First-principles data

[MS2] Nb-W-Al compound Nb₂WAl (P4/mmm, No. 123): density of states within about 0.4 eV of the Fermi energy = 0.706 states/eV per atom
[DFT (PBEsol)] TaTiSi₂ (tantalum titanium silicide) (P2₁/m, No. 11), superlattice period 4 + 4: average volume per atom = 14.7 Å³ per atom
[DFT (PBEsol)] Li-Ni compound Li₄Ni (I4/mmm, No. 139): average volume per atom = 15.1 Å³ per atom
[r2SCAN+rVV10] PbAt2, sheet: lattice parameter a = 4.613 Å, mean nearest-neighbour distance = 3.317 Å, out-of-plane distance between the outermost atoms = 3.953 Å
[r2SCAN meta-GGA] BiInO₃ (bismuth indium oxide) (P6₃/mmc, No. 194): average volume per atom = 15.3 Å³ per atom; vs experiment: BiInO3 (Pna21): volume 13.99 Å³/atom (diffraction)
[DFT (PBEsol)] CaMnO₂ (calcium manganese oxide) (Pmmn, No. 59), superlattice period 2 + 2: magnetization M = 1.25 μB per atom
[HSE06 hybrid DFT] Al-Ag compound AlAg (P3̄m1, No. 164), superlattice period 4 + 4: density of states within about 0.4 eV of the Fermi energy = 0.279 states/eV per atom
[HSE06 hybrid DFT] ordered Ti₃Te₀.₅S₀.₅ (C2/m, No. 12), superlattice period 2 + 2: ΔEf = -0.63 eV/atom
[r2SCAN meta-GGA] CaCoAuGe2 (I-4m2): magnetization M = 0.33 μB per atom
[DFT (PBEsol)] Ta-Ti-Nb-Mo compound TaTiNb₄Mo₆ (Cmmm, No. 65), superlattice period 1 + 1: average volume per atom = 16.1 Å³ per atom
[HSE06 hybrid DFT] CdHgMg4S2Te3Se (Cm), 1 + 1 superlattice (remark: doubtful: the cells may differ in a second way, such as a distortion that only some of them made, so their differences needn't come from the stated change): average distance between Hg and its 4 nearest neighbours = 2.755 Å, average distance between Cd and its 4 nearest neighbours = 2.735 Å
[DFT (PBEsol)] SrCuAlN (strontium copper aluminum nitride) (P4/nmm, No. 129) (remark: doubtful): density of states within about 0.4 eV of the Fermi energy = 0.296 states/eV per atom